Within DFT (PBEsol), ZB GaAs (biaxially strained by -3% in the (001) plane) is found to have a V/N of 22 Å³/atom. In the lab, unstrained GaAs (F-43m) shows a volume of 22.59 Å³/atom (diffraction).
InSc3O6 (R-3) was studied in DFT (PBE), where its bulk modulus K equals 168 GPa.
NiPt3Si4 (Pm) (+1% biaxial strain in the (100) plane) was studied in SevenNet-0 (machine-learned potential), where its V/N equals 15 Å³/atom.
rhombohedral ordered AlP0.5As0.5 (R3m, rhombohedral) (biaxially strained by -1.5% in the (0001) plane) was studied in DFT (PBEsol), where its E(ε) − E(0) equals 5.449 meV atom⁻¹ and its mean biaxial stress (tension positive) equals -2.691 GPa.
CdZnSSe (P3m1) was studied in r2SCAN+rVV10, where its V/N equals 24 Å³/atom.
tetragonal Sc2V2PtCu intermetallic (P4/mmm, tetragonal) was studied in WC, where its DOS within ~0.2 eV of EF equals 0.935 states/eV per atom.
Ce2YO3 (P-3m1) was studied in DFT (PBEsol), where its stiffness matrix element C44 equals 124.2 GPa, its Poisson's ratio (Voigt–Reuss–Hill average) equals 0.261, its longitudinal wave speed cL in a polycrystal equals 5.981 km s⁻¹, its speed of sound (shear waves, polycrystal) equals 3.403 km s⁻¹ and its elastic Debye temperature θD equals 463.1 K.
Within SevenNet-l3i5 (machine-learned potential), Zr2NbO6 (Immm) is found to have a V/N of 11 Å³/atom.
tau-AlMn (P4/mmm, tetragonal) was studied in DFT-LDA, where its bulk modulus K equals 154 GPa.
Within DFT (PBEsol), willemite-II Si3N4 (biaxially strained by -2% in the (001) plane) is found to have a V/N of 9 Å³/atom. When unstrained Si3N4 (P63/m) is measured, the volume is 10.39 Å³/atom (200 K, diffraction).
Within WC, rhombohedral Tl3SbO3 (R3m, rhombohedral) is found to have a computed direct gap Eg,dir of 1.486 eV.
cristobalite-type AlPO4 (I-4, tetragonal) was studied in DFT (r2SCAN), where its V/N equals 15 Å³/atom. In the lab, AlPO4 (P3221) shows a volume of 12.88 Å³/atom (298 K, diffraction).